NiAs-type SnCu, uniaxial strain ε = -4.5% along [0001] / LDA (remark: without LO-TO splitting) / highest phonon wavenumber at q = 0 (without LO–TO splitting) 320 1/cm
trigonal MgCd2SeTe2 in No. 156 / PET-OMat-S (machine-learned potential) (remark: without LO-TO splitting) / highest phonon wavenumber at q = 0 (without LO–TO splitting) 241 1/cm
trigonal GeSi3 in No. 156 / MACE-MPA-0 (machine-learned potential) (remark: without LO-TO splitting) / highest phonon wavenumber at q = 0 (without LO–TO splitting) 399 1/cm [experimental value: Si0.75Ge0.25 (diamond-type random alloy, Fd-3m): highest zone-centre phonon = 502 cm⁻¹ (film, 300 K, Raman scattering)]
orthorhombic Ni2PAs in No. 38 / PET-OMat-S (machine-learned potential) (remark: without LO-TO splitting) / highest phonon wavenumber at q = 0 (without LO–TO splitting) 338 1/cm
C11b NbSi2 in I4/mmm, +0.5% biaxial strain in the (001) plane / LDA (remark: without LO-TO splitting) / highest phonon wavenumber at q = 0 (without LO–TO splitting) 332 1/cm
trigonal Al3PAsSb in No. 156 / PET-OMat-S (machine-learned potential) (remark: without LO-TO splitting) / highest phonon wavenumber at q = 0 (without LO–TO splitting) 409 1/cm
δ-titanium nitride / PBE (remark: without LO-TO splitting) / highest phonon wavenumber at q = 0 (without LO–TO splitting) 507 1/cm
monoclinic B3N2As in No. 12 / GFN1-xTB (tight binding) (remark: without LO-TO splitting) / highest phonon wavenumber at q = 0 (without LO–TO splitting) 1274 1/cm
W2MoSi6 in C222, -2% biaxial strain in the (010) plane / PBEsol (remark: without LO-TO splitting) / highest phonon wavenumber at q = 0 (without LO–TO splitting) 453 1/cm
cubic PtNi3 in No. 221, at the lattice parameters of MnNi3 / PET-OMat-S (machine-learned potential) (remark: without LO-TO splitting) / highest phonon wavenumber at q = 0 (without LO–TO splitting) 302 1/cm
α-cristobalite SiO2 in P41212 / non-SCC DFTB (tight binding) (remark: without LO-TO splitting) / highest phonon wavenumber at q = 0 (without LO–TO splitting) 1179 1/cm [experimental value: highest zone-centre phonon = 1196 cm⁻¹ (powder, infrared spectroscopy)]
InGaS2 in I222 / PET-MAD-S 1.6 (machine-learned potential) (remark: without LO-TO splitting) / highest phonon wavenumber at q = 0 (without LO–TO splitting) 360 1/cm
orthorhombic GaAlNSb in No. 25 / PBEsol (remark: without LO-TO splitting) / highest phonon wavenumber at q = 0 (without LO–TO splitting) 719 1/cm
monoclinic InGaSeTe in No. 8 / PET-OMAD-S+D3(BJ) (machine-learned potential) (remark: without LO-TO splitting) / highest phonon wavenumber at q = 0 (without LO–TO splitting) 255 1/cm
B2 CoAl in Pm-3m / LDA (remark: without LO-TO splitting) / highest phonon wavenumber at q = 0 (without LO–TO splitting) 347 1/cm
trigonal Ga6PN5 in No. 157 / PET-OMAD-S (machine-learned potential) (remark: without LO-TO splitting) / highest phonon wavenumber at q = 0 (without LO–TO splitting) 645 1/cm
orthorhombic InGaAsSb in No. 25 / PBE (remark: without LO-TO splitting) / highest phonon wavenumber at q = 0 (without LO–TO splitting) 213 1/cm
hexagonal Ti3Co3SiGe2 in No. 189 / PET-OMat-S (machine-learned potential) (remark: without LO-TO splitting) / highest phonon wavenumber at q = 0 (without LO–TO splitting) 400 1/cm
cubic Al4PN3 in No. 215 / PET-OMAD-S (machine-learned potential) (remark: without LO-TO splitting) / highest phonon wavenumber at q = 0 (without LO–TO splitting) 568 1/cm
trigonal Zn3S2Se in No. 156, at 3 GPa / SevenNet-0 (machine-learned potential) (remark: without LO-TO splitting) / highest phonon wavenumber at q = 0 (without LO–TO splitting) 302 1/cm
tetragonal Zn2AsH in No. 123 / PBEsol (remark: without LO-TO splitting) / highest phonon wavenumber at q = 0 (without LO–TO splitting) 620 1/cm
hexagonal indium monotelluride in No. 194, uniaxial strain ε = +1.5% along [11-20] / r2SCAN+rVV10 (remark: without LO-TO splitting) / highest phonon wavenumber at q = 0 (without LO–TO splitting) 205 1/cm
Ge2SSe, sheet, +2% uniaxial strain in its plane, at right angles to a shortest lattice vector, other dimensions held / PBEsol (remark: without LO-TO splitting) / highest phonon wavenumber at q = 0 (without LO–TO splitting) 311 1/cm
CuPt-ordered In2PAs, uniaxial strain ε = +1% along [0001] / LDA (remark: without LO-TO splitting) / highest phonon wavenumber at q = 0 (without LO–TO splitting) 307 1/cm